DFT results

Crystal  Space group  Case  lab value  Theory  Result
MgO  Fm-3m  +3% biaxial strain in the (001) plane  unstrained MgO (Fm-3m): volume = 9.34 Å³/atom (296 K, diffraction)  rigid-ion Morse (force field)  volume 9.9 Å³ per atom
rock-salt BaS  Fm-3m  -  -  DFT-LDA  Poisson's ratio (Hill average) 0.270; longitudinal speed of sound in a polycrystal 4.440 km/s; transverse speed of sound in a polycrystal 2.492 km/s; elastic Debye temperature 262.4 K